crystal	symmetry	functional	remark	volume per atom [Å³ per atom]	observed
MnAuO3	P21/m	PBEsol	not the ground state	12.7	-
monoclinic MgCd₃Zn₂Te₂S₄	Cm	PET-OMat-S (machine-learned potential)	-	26.6	-
cubic AuBiTe	P2₁3	r²SCAN	-	28.2	-
trigonal BeZn₂Te₃	P3m1	MACE-MPA-0 (machine-learned potential)	-	27.4	-
monoclinic Y₃FeAg	P2₁/m	PBEsol	-	23.7	-
monoclinic WAlO₄	C2/m	HSE06	-	9.9	volume 9.78 Å³/atom (diffraction)
hexagonal ZrSe	P6₃/mmc	PET-MAD-S 1.6 (machine-learned potential)	-	20.2	-
tetragonal ordered Hf₀.₅Zr₀.₅Pt	P4mm	PET-OMat-S (machine-learned potential)	-	19.2	-
cubic VWMoRu	F-43m	r2SCAN+SOC	-	14.6	-
tetragonal CuGaSe₂	I-42m	MS2	-	23.6	CuGaSe2 (I-42d): volume 21.76 Å³/atom (293 K, diffraction)
monoclinic Ba₂SiO₄	P2₁/m	MACE-MPA-0 (machine-learned potential)	-	18.7	Ba2SiO4 (Pnma): volume 15.84 Å³/atom (diffraction)
orthorhombic Mg₂ZnS₂Te	Cmc2₁	r²SCAN	-	24.6	-
tetragonal CoPt₄Pd	P4/mmm	PET-OMat-S (machine-learned potential)	-	14.8	-
BaAg2Sn2	Fmmm	r2SCAN+SOC	-	27.0	BaAg2Sn2 (I4/mmm): volume 26.26 Å³/atom (diffraction)
rhombohedral Pd₃Ni₄	R3m	PET-OMat-S (machine-learned potential)	-	12.9	-
Pt2Co4NiIr3Al10	Cm	r²SCAN	doubtful	12.9	-
monoclinic SrCuBiSe₃	P2₁/m	r²SCAN	-	26.6	-
rhombohedral NdOF	-	r²SCAN	-	14.7	volume 14.74 Å³/atom (diffraction)
tetragonal Pd₂NiAu	P4/mmm	PBEsol	-	14.2	-
baddeleyite-type TiO2	P21/c	r²SCAN	-	9.7	volume 8.68 Å³/atom (diffraction)
monoclinic Sc₃AsTe	P2₁/m	PET-OMat-S (machine-learned potential)	-	22.8	-
monoclinic ordered W₀.₅Mo₀.₅S₀.₅Se₁.₅	P2₁/m	rev-vdW-DF2	-	20.0	-
hexagonal CaZnPb	P6₃mc	r2SCAN+SOC	-	24.7	-
monoclinic Ge₂SnCl₇F	Cm	vdW-DF-cx	-	24.4	-
monoclinic AsTe	C2/m	SevenNet-0+D3(BJ) (machine-learned potential)	-	25.9	-
tetragonal Mg₃IrAu₂	P4/mmm	PET-OMat-S (machine-learned potential)	-	17.0	-
hexagonal CsRbNaAs	P6₃mc	PBEsol	-	37.0	-
monoclinic ordered YAuSi₀.₅Ge₀.₅	Cm	PBEsol	-	20.0	-
monoclinic Ga₂SSeTe	Cc	MACE-MPA-0+D3(BJ) (machine-learned potential)	-	26.0	-
trigonal BaMgAu₂Al₂	P-3m1	r²SCAN	-	23.2	-
RhMn2NiSe8	C2/m	rVV10	not the ground state	20.5	-
monoclinic KAuS₃	C2/c	PBEsol	-	25.5	-